DFT results

Calculations on the (110) surface of MgGeAs2 (I-42d) (10.6 Å film) with GGA-PBEsol yield an ionization potential of 5.22 eV.
Calculations on the (11-20) surface of InGaAsSb (R3m) (4.4 Å film) with GGA-PBE yield an ionization potential of 4.98 eV.
Calculations on zincblende mercuric selenide(110) surface (8.8 Å slab) with GGA-PBEsol yield an ionization potential of 5.29 eV. In the lab, HgSe (F-43m) shows an ionisation energy of 5.8 eV (photoelectric threshold).
With HSE06@PBE, we obtain for GeSiO4(100) surface (Pmn21, No. 31) (5.6 Å slab) an ionization potential of 9.45 eV.
Calculations on alpha-quartz-type carbon dioxide(0001) surface (6.1 Å slab) with GGA-PBEsol yield an ionization potential of 9.21 eV.
Calculations on orthorhombic strontium hydride(001) surface (7.2 Å slab) with optB88-vdW yield an ionization potential of 4.74 eV.
With HSE06, we obtain for gallium antimonide-I(110) surface (17.3 Å slab) an ionization potential of 4.84 eV. When it is measured, the ionisation energy is 4.76 eV (single crystal, (110) face, photoelectric threshold).
With GGA-PBEsol, we obtain for the (001) surface of α-cristobalite SiO2 (P41212) (7.0 Å film) an ionization potential of 8.06 eV. In experiments on SiO2 (amorphous), the ionisation energy is 9.4 eV.
With GGA-PBEsol, we obtain for the (11-20) surface of CdHgSTe (R3m) (6.6 Å film) an ionization potential of 5.38 eV.
Calculations on the (001) surface of TaNO (C2/m) (6.4 Å film) with rev-vdW-DF2 yield an ionization potential of 6.25 eV.
Calculations on theta-aluminum oxide(100) surface (22.9 Å slab) with GGA-PBE yield an ionization potential of 6.99 eV.
Calculations on the (010) surface of BaSbBr (Fdd2) (12.8 Å film) with PW91 yield an ionization potential of 3.35 eV.
Calculations on a sheet of β-GaSe (P63/mmc) (3 layers) with PBE0@PBE yield an ionization potential of 6.00 eV. Experimentally, GaSe (P-6m2) has an ionisation energy of 5.4 eV (ultraviolet photoemission in ultrahigh vacuum).
Calculations on the (100) surface of In5As2Sb3 (I-4m2) (9.2 Å film) with GGA-PBE yield an ionization potential of 4.62 eV.
Calculations on the (100) surface plane of HZO (HfZrO4) (P21, No. 4) (10.2 Å slab) with GGA-PBE yield an ionization potential of 7.23 eV.
Calculations on a sheet of SnZrS4 with HSE06 yield an ionization potential of 7.17 eV.
With GGA-PBE, we obtain for SnSiGe2(11-20) surface (R3m, No. 160) (4.1 Å film with H-terminated surfaces) an ionization potential of 4.88 eV.
With LAK, we obtain for a two-dimensional structure of yttrium(III) chloride (YCl3) (C2/m, No. 12) (2-layer slab) an ionization potential of 8.77 eV.
With RPBE, we obtain for SnSi2Ge3(100) surface (I-4m2, No. 119) (8.1 Å film with H-terminated surfaces) an ionization potential of 4.26 eV.
Calculations on Mg2AsCl(11-20) surface (R3m, No. 160) (8.7 Å slab) with GGA-PBEsol yield an ionization potential of 5.28 eV.
With vdW-DF-cx, we obtain for CsGaSe3(010) surface (P21/c, No. 14) (12.8 Å slab) an ionization potential of 4.12 eV.
Calculations on the (010) surface plane of calcium orthoplumbate (Ca2PbO4) (Pbam, No. 55) (5.0 Å slab) with HSE06@PBE yield an ionization potential of 6.19 eV.
With PBEsol+D3(BJ), we obtain for w-aluminum nitride(10-10) surface (5.4 Å slab) an ionization potential of 5.73 eV. In the lab, AlN (P63mc) shows an ionisation energy of 9.5 eV (air-exposed epitaxial film, unchanged after sputter and anneal, synchrotron ARUPS).
Calculations on a two-dimensional structure of Bi3SbSe6 with r²SCAN (remark: doubtful) yield an ionization potential of 5.95 eV.